First-principles data

crystal, space group, system, measured, functional, remark, result
monoclinic GeO₆SiW, P2, "(001) biaxial strain, ε = -1%", -, DFT-PBE, -, longest Si–X distance (X = first-shell neighbor) 1.640 Å; perpendicular strain ε⊥ along the (001) normal 0.756 %
LiYZn6P5, I4mm, at 0.5 GPa, -, PBE+D3(BJ), -, unit-cell parameter a 3.797 Å; length of lattice vector c 30.83 Å; volumetric mass density 4.803 g cm⁻³; avg. NN distance rNN 2.514 Å; distance from phosphorus to the closest atom in its first coordination shell 2.355 Å; longest P–X distance (X = first-shell neighbor) 2.570 Å
zinc-blende magnesium telluride, -, -, MgTe (P63mc): volume 33.00 Å³/atom (diffraction), PET-OMat-S (machine-learned potential), -, volume per atom 34.5 Å³/atom
Sr2ZrTiO6, P4/mmm, -, -, HSEsol, -, calculated VBM–CBM gap 3.28 eV
rhombohedral CaMnSSe, R3m, -, -, PET-OMat-S (machine-learned potential), not the ground state, bulk modulus B0 61 GPa
tetragonal S₂SnZn, P4/mmm, -, -, DFT-PBEsol, -, volume per atom 19.8 Å³/atom
zinc-blende gallium phosphide, -, at 4 GPa, GaP (F-43m): band gap 2.24 eV (p-type), DFT-PBE, -, calculated VBM–CBM gap 1.56 eV
tetragonal Cr₃P, I4̄, "(001) biaxial strain, ε = +1%", -, MACE-MPA-0 (machine-learned potential), doubtful, strain energy Es 2.583 meV/atom; mean biaxial stress (tension positive) 3.617 GPa
PTe₂VZr, -, nanosheet, -, DFT-PBEsol, doubtful, electron affinity 4.62 eV
pyrochlore lanthanum dititanate, -, -, "La2Ti2O7 (monoclinic layered perovskite, P21): density 5.78 g/cm³ (theoretical density from unit cell)", DFT-r2SCAN, -, volumetric mass density 5.685 g cm⁻³; avg. NN distance rNN 2.065 Å; unit-cell parameter a 10.43 Å; mean bond length between the Ti site and its 6 nearest neighbours 1.992 Å
zinc oxide, -, "nanosheet, biaxial strain ε∥ = +1.5%", -, PBE+D3, -, calculated VBM–CBM gap 0.79 eV
α-Zn3P2, P42/nmc, +1.6% biaxial strain in the (001) plane, unstrained Zn3P2 (P42/nmc): band gap 1.5 eV, HSE06@PBE, -, calculated VBM–CBM gap 0.82 eV